{"formula": "BaMnOsO₆ (barium manganese osmium oxide)", "sg": "P312, trigonal", "xc": "r²SCAN", "unit-cell parameter a [Å]": 5.106, "lattice constant c [Å]": 5.751, "crystallographic density D_x [g/cm³]": 6.119, "average distance from each atom to its closest neighbor [Å]": 1.988, "shortest Os–neighbor distance in the first coordination shell [Å]": 1.930, "longest Os–neighbour distance in the first coordination sphere [Å]": 1.930}
{"formula": "intermetallic LuNb₂Al₄", "sg": "I4/mmm, tetragonal", "case": "+2% biaxial strain parallel to (001)", "xc": "HSE", "computed energy band gap [eV]": 0.00}
{"formula": "AgTaO3", "sg": "Pm-3m", "xc": "r²SCAN", "second-order elastic constant C44 [GPa]": 69.08, "ν_H": 0.304, "longitudinal wave speed c_L in a polycrystal [km/s]": 6.339, "polycrystalline shear wave velocity [km/s]": 3.362, "Debye characteristic temperature from elastic data [K]": 483.3}
{"formula": "C₄H₁₅B₁₁Br₆Si", "sg": "P1̄, triclinic", "expt.": "volume 13.51 Å³/atom (150 K, diffraction)", "xc": "HSE06+D3", "volume [A^3/atom]": 13.6}
{"formula": "stolzite (lead tungstate)", "case": "+1% uniaxial deformation along [001], cell otherwise fixed", "xc": "r²SCAN", "m_e* [m₀]": 1.02}
{"formula": "Al₅InP₂As₄", "sg": "P3m1, trigonal", "case": "+1% uniaxial strain parallel to [11̄00]", "xc": "HSE", "computed energy band gap [eV]": 1.42}
{"formula": "intermetallic Ba₃Sr₅Mg", "sg": "Imm2, orthorhombic", "xc": "r²SCAN", "unit-cell parameter a [Å]": 5.058, "unit-cell parameter b [Å]": 13.79, "lattice constant c [Å]": 13.86, "crystallographic density D_x [g/cm³]": 3.003, "average distance from each atom to its closest neighbor [Å]": 4.003, "shortest Mg–neighbor distance in the first coordination shell [Å]": 3.915}
{"formula": "C18H14N2S4", "sg": "P21/c", "case": "+1% biaxial strain in the (100) plane, other dimensions held", "xc": "vdW-DF-C09", "remark": "doubtful", "orientationally averaged effective hole mass (harmonic average) [m₀]": 5.657}
{"formula": "intermetallic TiTaCo₅Pt", "sg": "Pmm2, orthorhombic", "xc": "HSE", "E_form [eV per atom]": 0.00}
{"formula": "Zr2Se5S", "sg": "Pm", "xc": "rev-vdW-DF2", "E_form [eV per atom]": -1.14}
{"formula": "Sr₂CuP₂O₈", "sg": "C2/m, monoclinic", "xc": "MACE-MPA-0 (machine-learned potential)", "E_form [eV per atom]": -2.62}
{"formula": "wurtzite-stannite Cu₂FeSiSe₄", "xc": "PBEsol+DMFT", "remark": "not the ground state", "maximum dynamically screened moment of a d shell in the paramagnetic state [Bohr magnetons]": 3.781, "largest unscreened (instantaneous) d-shell local moment [Bohr magnetons]": 3.824}